Simulation summary

PBE+D3(BJ) predicts that a sheet of Bi2Te2Se (+3% biaxial strain in its plane) has a hole effective mass (harmonic mean over directions) of 0.606 m_e.
GGA-PBEsol predicts that magnesium cadmium zinc sulfide (MgCdZnS₃) in P3m1 (+2.4% biaxial strain in the (0001) plane) has a hole effective mass (harmonic mean over directions) of 0.468 m_e.
r²SCAN gives KNaH4N2 in Pm (remark: doubtful) a hole effective mass (harmonic mean over directions) of 1.320 m_e.
GGA-PBEsol predicts that TiSiO₄ in Cmmm has a hole effective mass (harmonic mean over directions) of 1.773 m_e, a G_VRH of 149.7 GPa and a Young's modulus E in the Hill approximation of 375.9 GPa.
GGA-PBEsol gives lead hafnium titanium oxide (Pb₂HfTiO₆) in P4mm (+1.6% biaxial strain in the (001) plane) a hole effective mass (harmonic mean over directions) of 0.569 m_e.
PBE+D3(BJ) predicts that WZ InP has a hole effective mass (harmonic mean over directions) of 0.155 m_e. When InP (P63mc) is measured, the hole mass is 0.81 m_e (nanostructure, along c, magneto-photoluminescence up to 29 T).
GGA-PBEsol gives ordered Mg₀.₅Zn₀.₅Se in Cm (+1.2% uniaxial strain along [001]) a hole effective mass (harmonic mean over directions) of 0.357 m_e, an E_strain of 0.565 meV atom⁻¹ and a uniaxial stress σ (positive in tension) of 0.663 GPa.
r²SCAN gives MgGeO₂ in Cm a hole effective mass (harmonic mean over directions) of 1.764 m_e.
GGA-PBEsol gives sodium chromium oxide (NaCrO₂) in C2/m (-1.5% uniaxial strain along [001]) a hole effective mass (harmonic mean over directions) of 2.293 m_e, a maximum local spin moment of 2.684 μ_B, an E_strain of 1.485 meV atom⁻¹ and a uniaxial stress σ (positive in tension) of -2.942 GPa.
GGA-PBE gives KBiHf2O6 in P4/mmm (remark: doubtful) a hole effective mass (harmonic mean over directions) of 1.741 m_e.
GGA-PBEsol predicts that an ultrathin sheet of tungsten selenide (WSe₂) has a hole effective mass (harmonic mean over directions) of 0.440 m_e and an average two-dimensional elastic modulus E2D of 125.9 N/m.
MS2 gives hafnium platinum sulfide (HfPtS₄) in P2/m (-0.75% biaxial strain in the (100) plane) a hole effective mass (harmonic mean over directions) of 0.634 m_e.
GGA-PBEsol gives otavite (CdCO3) in R-3c a hole effective mass (harmonic mean over directions) of 1.727 m_e.
GGA-PBEsol gives bismuth scandium oxide (BiScO₃) in R3m a hole effective mass (harmonic mean over directions) of 1.661 m_e.
PBE+D3(BJ) predicts that ordered W₀.₅Mo₀.₅S₂ in P-6m2 (-1.2% biaxial strain in the (0001) plane) has a hole effective mass (harmonic mean over directions) of 0.729 m_e, an E_strain of 4.932 meV atom⁻¹ and a ⟨σ∥⟩ (tension positive) of -3.681 GPa.
WC gives magnesium zinc sulfide (Mg₆ZnS₇) in R-3m a hole effective mass (harmonic mean over directions) of 0.881 m_e.
GGA-PBEsol gives an ultrathin sheet of HfZrN₂Br₂ a hole effective mass (harmonic mean over directions) of 1.417 m_e.
PBE+D3(BJ) predicts that ordered MoS₁.₅Se₀.₅ in P-3m1 (+1% biaxial strain in the (0001) plane) has a hole effective mass (harmonic mean over directions) of 0.781 m_e, an E_strain of 2.636 meV atom⁻¹ and a ⟨σ∥⟩ (tension positive) of 2.545 GPa.
rSCAN predicts that strontium aluminum titanium oxide (SrAl₂TiO₆) in R32 has a hole effective mass (harmonic mean over directions) of 1.334 m_e.
GGA-PBEsol gives KAlF4 in I-4m2 a hole effective mass (harmonic mean over directions) of 3.582 m_e.
WC predicts that ZrO2 in Pca21 (-3% biaxial strain in the (001) plane) (remark: doubtful) has a hole effective mass (harmonic mean over directions) of 1.566 m_e.
PBE+rVV10L gives copper lead oxide (Cu₂PbO₂) in C2/c (-2.25% biaxial strain in the (001) plane) (remark: doubtful) a hole effective mass (harmonic mean over directions) of 1.504 m_e.
GGA-PBEsol gives In2GaAl3N6 in Cm (+1.2% uniaxial strain along [100]) (remark: doubtful) a hole effective mass (harmonic mean over directions) of 0.579 m_e.
rev-vdW-DF2 gives WMoSe₃Te in P3m1 a hole effective mass (harmonic mean over directions) of 1.172 m_e.